Simulation summary

Formula & Symmetry & Case & Method & Remark & Result & expt. \\
\hline
CuC$_5$N$_3$H$_4$S & P2$_1$, no. 4 & at 2 GPa & r²SCAN+rVV10 & - & cell volume per atom 10.3 A^3/atom & CuC5N3H4S (P21) at ambient pressure: volume 12.08 Å³/atom (293 K, diffraction) \\
Ga$_2$NP & P$\bar{6}$m2, no. 187 & on the lattice of Al2NP & PBE+D3(BJ) & - & nearest-neighbor distance averaged over all atoms 2.108 angstrom; Ga-site bond length averaged over the 3 nearest neighbours 2.108 angstrom & - \\
LaSb$_2$FeO$_6$ & R3, no. 146 & - & revPBE & doubtful: it includes the strain energy of another functional's geometry & formation energy from the elements -1.52 eV atom⁻¹ & - \\
Ga4TeSe3 & P3m1 & -3% biaxial strain in the (0001) plane & RPBE+D3 & - & strain energy 16.44 meV per atom; mean biaxial stress (tension positive) -3.369 GPa & - \\
BaPtSi$_3$ & I4mm, no. 107 & -1.5% uniaxial strain along [001] & PET-MAD-S 1.6 (machine-learned potential) & - & cell volume per atom 19.6 A^3/atom & - \\
GaBiYN3 & #156 & - & GW (G0W0 from PBE) & - & calculated direct band gap 0.710 eV & - \\
Pt2Pb7Sn & Cm & -0.5% biaxial strain in the (001) plane & PBEsol & - & maximum first-shell Pt–neighbour separation r$_{max}$ 2.940 angstrom; perpendicular strain ε$_⊥$ along the (001) normal 0.466 % & - \\
NbW$_3$CrN$_5$ & P3m1, no. 156 & -1.5% biaxial strain in the (0001) plane & LDA & doubtful & max. atomic spin moment m$_s$ 0.000 μ_B & - \\
TmDy$_2$Ni$_4$Si$_4$ & Immm, no. 71 & - & PBE & - & formation energy from the elements -0.78 eV atom⁻¹ & - \\
Mo & - & - & PBE & - & near-Fermi-level density of states (DOS, window half-width ≈ 0.2 eV) 0.630 states/eV per atom; mean Fermi velocity ⟨v$_F$⟩ 7.782 10⁵ m/s; shear modulus (VRH average) 119.4 GPa; modulus of elasticity (Hill average) 310.5 GPa; single-crystal elastic constant C11 459.0 GPa; single-crystal elastic constant C12 158.8 GPa & shear modulus 125.6 GPa (bcc, polycrystal, 293 K), Young's modulus 331 GPa (298 K), C11 462 GPa (single crystal, 300 K), C12 163 GPa (body-centered cubic, quoted earlier experiment) \\
Mo6PtAl & Pm-3 & - & MACE-MPA-0 (machine-learned potential) & without LO-TO splitting & maximum zone-center phonon frequency (no LO-TO splitting) 299 cm^-1 & - \\
ordered Mg$_{0.2}$Zn$_{0.8}$O & R3m, no. 160 & +4.5% biaxial strain in the (0001) plane & rigid-ion Morse (force field) & - & strain energy 34.34 meV per atom; mean biaxial stress (tension positive) 9.976 GPa & - \\
PdNiSi$_2$ & P2$_1$, no. 4 & -2.25% uniaxial strain along [001] & LDA & - & near-Fermi-level density of states (DOS, window half-width ≈ 0.2 eV) 0.320 states/eV per atom & - \\
GaBN$_2$ & R3m, no. 160 & - & PET-OMAD-S (machine-learned potential) & - & shear modulus (VRH average) 135.8 GPa; modulus of elasticity (Hill average) 343.2 GPa; single-crystal elastic constant C11 383.8 GPa; single-crystal elastic constant C12 173.8 GPa; single-crystal elastic constant C13 112.7 GPa; single-crystal elastic constant C33 644.0 GPa & - \\
NaYPd10 & P6/mmm & - & SevenNet-l3i5 (machine-learned potential) & - & single-crystal elastic constant C44 38.69 GPa & - \\
PtPb4 & Ccce & on the lattice of PtSn4 & r2SCAN & - & near-Fermi-level density of states (DOS, window half-width ≈ 0.2 eV) 0.332 states/eV per atom & - \\